{"compound": "TiSnS3Se", "system": "neutral antisite Sn on the Ti sublattice (next to 4 S and 2 Se) in a sheet, 36-atom simulation cell, with respect to the elemental phases", "method": "GAM", "remark": "doubtful: it includes the strain energy of another functional's geometry", "defect formation energy [eV]": 2.06}
{"compound": "cubic TiS2", "space_group": "Fd-3m", "system": "S-site Se, 12.5% Se doping", "method": "HSE06", "calculated largest energy gap near the Fermi level [eV]": 0.581, "calculated E_LUMO − E_HOMO [eV]": 0.581, "experiment": "TiS2 (P-3m1): band gap 0.3 eV (give or take 0.1, an indirect gap, at an unstated temperature, by angle-resolved photoemission, on a nearly stoichiometric sample)"}
{"compound": "L21 NbRu2Al", "method": "r2SCAN+rVV10", "near-Fermi-level density of states (DOS, window half-width ≈ 0.4 eV) [states/eV per atom]": 0.072}
{"compound": "Sr2RhGa", "space_group": "R3m", "method": "vdW-DF-cx", "near-Fermi-level density of states (DOS, window half-width ≈ 0.2 eV) [states/eV per atom]": 0.667}
{"compound": "cubic ScF3", "system": "F-site Br, substitution level 1/24", "method": "PBEsol", "substitution energy [eV]": 3.60}
{"compound": "FeNi4Al3", "space_group": "Cmmm", "method": "HISS", "remark": "not the ground state; doubtful: it includes the strain energy of another functional's geometry", "alloy formation enthalpy from the Cmmm parent compounds Fe5Al3 and Ni5Al3 [meV atom⁻¹]": -150.9}
{"compound": "Sc4MoAl3", "space_group": "I4/mmm", "system": "neutral Sc vacancy, 32-atom cell", "method": "rVV10", "near-Fermi-level density of states (DOS, window half-width ≈ 0.4 eV) [states/eV per atom]": 0.782}
{"compound": "(110)-oriented RbTlS surface", "space_group": "C2/m", "system": "12.6 Å thick", "method": "HISS", "valence band maximum below the vacuum level [eV]": 4.16}
{"compound": "(010)-oriented MgSiPAs surface", "space_group": "Cc", "system": "8.3 Å thick", "method": "HISS", "electron affinity (EA) [eV]": 4.11}
{"compound": "In2NP", "space_group": "P3m1", "system": "P-site C (site 1 of 2), substitution level 1/8", "method": "HSE06", "calculated E_LUMO − E_HOMO [eV]": 0.000}
{"compound": "Hf6O", "space_group": "C2/m", "system": "P substituting for O, 1 in 4", "method": "r2SCAN+rVV10", "remark": "doubtful: it includes the strain energy of another functional's geometry", "substitution energy [eV]": 4.52}
{"compound": "Zr2Rh2Ag", "space_group": "P4/mbm", "method": "r2SCAN+SOC", "cell volume per atom [Å³ per atom]": 18.1}
{"compound": "Ga5As4Sb", "space_group": "I-4", "method": "r2SCAN", "unit-cell edge length a [Å]": 9.104, "lattice parameter c [Å]": 5.760, "ρ_calc [g/cm^3]": 5.357, "average nearest-neighbour interatomic distance [Å]": 2.474, "minimum atomic pair distance r_min [Å]": 2.456}
{"compound": "Sc3Co2In4", "space_group": "P-6", "system": "neutral antisite Sc on the In sublattice (10-fold site), periodic cell with 27 atoms", "method": "HISS", "near-Fermi-level density of states (DOS, window half-width ≈ 0.4 eV) [states/eV per atom]": 0.300, "spin polarization near the Fermi level [%]": -6.24, "total spin moment m_s of the cell [μ_B]": 4.509, "maximum spin magnetic moment on a single atom [μ_B]": 1.745}
{"compound": "Cu2GeS2Se", "space_group": "Imm2", "system": "Cu-site Mg, substitution level 1/10", "method": "HSE06", "near-Fermi-level density of states (DOS, window half-width ≈ 0.4 eV) [states/eV per atom]": 0.088}
{"compound": "Ba4SeTe3", "space_group": "Pmmm", "system": "neutral Ba vacancy (site 1 of 3), 32-atom cell", "method": "r2SCAN+D3(BJ)-ATM", "remark": "doubtful: the moment doesn't fit the electron count, so bands are partly filled on this k-mesh", "total spin moment m_s of the cell [μ_B]": 1.048, "maximum spin magnetic moment on a single atom [μ_B]": 0.282}
{"compound": "Ba4Mg3Ag", "space_group": "P4/mmm", "system": "Mg-site Pb (14-fold site), substitution level 1/12", "method": "HSE06", "near-Fermi-level density of states (DOS, window half-width ≈ 0.4 eV) [states/eV per atom]": 0.775}
{"compound": "Ir6Zn3AlGa2", "space_group": "Cmmm", "method": "r2SCAN", "near-Fermi-level density of states (DOS, window half-width ≈ 0.4 eV) [states/eV per atom]": 0.245, "G_VRH [GPa]": 112.4, "VRH Young's modulus [GPa]": 291.9, "alloy formation enthalpy from the P4/mmm parent compounds Ir2ZnAl and Ir2ZnGa [meV atom⁻¹]": 0.538, "Poisson's ratio (Hill)": 0.298, "polycrystalline longitudinal elastic wave velocity v_l [km s⁻¹]": 5.031}
{"compound": "(010)-oriented Y2Ni3B6 surface", "space_group": "Cmmm", "system": "4.3 Å thick", "method": "PBEsol", "work function [eV]": 3.03}
{"compound": "MnC4N6", "space_group": "P42/mnm", "method": "PBE0", "remark": "not the ground state", "calculated largest energy gap near the Fermi level [eV]": 5.578, "calculated E_LUMO − E_HOMO [eV]": 5.578, "maximum spin magnetic moment on a single atom [μ_B]": 4.440, "experiment": "MnC4N6 (Pnnm): ordered moment 4.61 μB (for Mn, neutron powder diffraction)"}
{"compound": "Zr4FeCu3", "space_group": "P4/mmm", "method": "r2SCAN", "remark": "doubtful", "lowest zone-centre optic mode frequency (negative when imaginary) [cm⁻¹]": 50.89}
{"compound": "(100)-oriented CrAl surface", "space_group": "P4/nmm", "system": "11.9 Å thick", "method": "PBEsol", "specific surface energy [J m⁻²]": 2.71}
{"compound": "Sc5Ru4Ga", "space_group": "P4/mmm", "system": "neutral Sc vacancy (site 3 of 3), 40-atom cell", "method": "r2SCAN", "near-Fermi-level density of states (DOS, window half-width ≈ 0.4 eV) [states/eV per atom]": 0.690}
{"compound": "YAP (YAlO3)", "system": "Al-site Pb, substitution level 1/8", "method": "DD-RSH-CAM", "calculated largest energy gap near the Fermi level [eV]": 3.070, "calculated E_LUMO − E_HOMO [eV]": 2.526, "total spin moment m_s of the cell [μ_B]": 1, "maximum spin magnetic moment on a single atom [μ_B]": 0.356}